Sr5CaNb2O8 (I4/mmm) by r2SCAN → formation energy per atom -2.39 eV/atom
Mg3Zn2O5 (C2/m), (100) surface, 17.3 Å film by PBEsol → E_surf 2.66 J/m²
Cu6In3ScGa2O12 (P-31m) by PBE → volume 13.3 Å3/atom
PNbO4 (Cmmm) by PBEsol → unit-cell parameter a 6.500 angstrom, unit-cell parameter b 6.529 angstrom, cell parameter along the c axis 2.670 angstrom, ρ 5.505 g/cc, mean NN distance 1.765 angstrom, average distance from Nb to its 6 nearest neighbors 2.093 angstrom
Hf4C3N (R-3m) by PBE → density of states N(E) averaged over approximately EF ± 0.4 eV 0.148 states/eV per atom
Fe2GeSi (P21), (100) surface, 9.1 Å film by PBE → workfunction 4.40 eV
ZrScBC2 (Cmcm) by PET-OMAD-S (machine-learned potential) → K0 165 GPa
TiPdSi2(010) slab (Pmn2_1), 17.2 Å thick film by PBEsol → density of states N(E) averaged over approximately EF ± 0.2 eV 0.511 states/eV per atom
In2GaAlO6 (R3), neutral In vacancy (site 1 of 2), 40-atom cell by PBE+D4 → net spin magnetization integrated over the cell 3 μB, maximum spin magnetic moment on a single atom 0.540 μB
IrPtGe2 (Pmn21), (100) surface, 3.7 Å film by rev-vdW-DF2 → density of states N(E) averaged over approximately EF ± 0.4 eV 0.679 states/eV per atom
Ga2NP (Pmn21), (100) surface, 3.5 Å film by PBE+D4 (remark: doubtful: it includes the strain energy of another functional's geometry) → E_surf 0.76 J/m²
Sc2InY2N5 (Immm), (010) surface, 9.3 Å film by PET-MAD-S 1.6 (machine-learned potential) → E_surf 1.15 J/m²
ZrNbS3Te (P3m1), Al substituting for Zr, 1 in 4 by PBE+D3(BJ) → unit-cell parameter a 3.407 angstrom, cell parameter along the c axis 12.81 angstrom, average bond length at the dopant site (3 nearest neighbors) 2.211 angstrom, lattice volume change on a per-atom basis 2.103 %
Fe2Si(001) slab (I4/mmm), 4.4 Å thick film by r2SCAN → theoretical band-gap energy 0.00 eV
ScTaO4 (I41md), neutral Ta-on-Sc antisite, 36-atom cell by MS2 (remark: doubtful: the moment doesn't fit the electron count, so bands are partly filled on this k-mesh) → net spin magnetization integrated over the cell 1.704 μB, maximum spin magnetic moment on a single atom 0.406 μB
CdZnTe2(110) slab (I-42d), 8.9 Å thick film by PBE+D2 → VBM depth below vacuum 5.20 eV
HfZrO4 (C2/m) by PBE+D3(BJ) (remark: doubtful) → directionally averaged hole effective mass (harmonic mean) 2.561 m_e
InTe (R3m) by r²SCAN+D3(BJ) → volume 35.5 Å3/atom [expt.: InTe (Fm-3m): volume 29.22 Å³/atom (diffraction)]
C40 TaSi2(0001) slab, 10.9 Å thick film by PBEsol → mean NN distance 2.575 angstrom, slab thickness d between the centres of the outermost atoms 8.923 angstrom, shortest interatomic contact 2.525 angstrom
CuPt-ordered GaAlAs2 (R3m), In on the Al site, sublattice concentration 1/7 by PBEsol → unit-cell parameter a 4.030 angstrom, cell parameter along the c axis 19.75 angstrom, average bond length at the dopant site (4 nearest neighbors) 2.600 angstrom, lattice volume change on a per-atom basis 1.476 %
Si-II by r2SCAN (remark: doubtful: the k-mesh, or the interpolation on it, may be too coarse) → density of states N(E) averaged over approximately EF ± 0.4 eV 0.375 states/eV per atom
HfTiO4(010) slab (P2_1/m), 7.7 Å thick film by PBE → VBM depth below vacuum 7.42 eV
AgInSn (P3m1) by PBEsol → volume 22.7 Å3/atom
Ga6N5P (Cm) by GFN1-xTB (tight binding) → K0 86 GPa
BaMg2Sb2(10-11) slab (P-3m1), 7.4 Å thick film by PBE → theoretical direct band gap 0.952 eV
SiGe5N8 (Cc) by PBEsol → formation energy per atom -0.33 eV/atom
zircon-type ZrSiO4(110) slab, 4.6 Å thick film by HSE06@PBE → VBM depth below vacuum 9.01 eV
In2PSb(11-20) slab (P3m1), 8.7 Å thick film by PBEsol → theoretical direct band gap 1.077 eV
simple cubic Ge by r2SCAN → volume 19.1 Å3/atom [expt.: Ge (Fd-3m): volume 22.63 Å³/atom (298 K, diffraction)]
W2MoN3 (P3m1), In substituting for Mo (site 2 of 2), 1 in 8 by PBE → unit-cell parameter a 2.951 angstrom, cell parameter along the c axis 19.15 angstrom, average bond length at the dopant site (4 nearest neighbors) 2.337 angstrom, lattice volume change on a per-atom basis 1.521 %
Y2Bi3SbO8Br2 (I4mm) by PBEsol → formation energy per atom -2.09 eV/atom
Ga2InN3 (R3), As on the N site (site 1 of 4), sublattice concentration 1/12 by HSE06@PBE → theoretical maximum bandgap in the neighbourhood of the Fermi energy 1.571 eV, theoretical gap between the highest occupied and lowest unoccupied levels 1.571 eV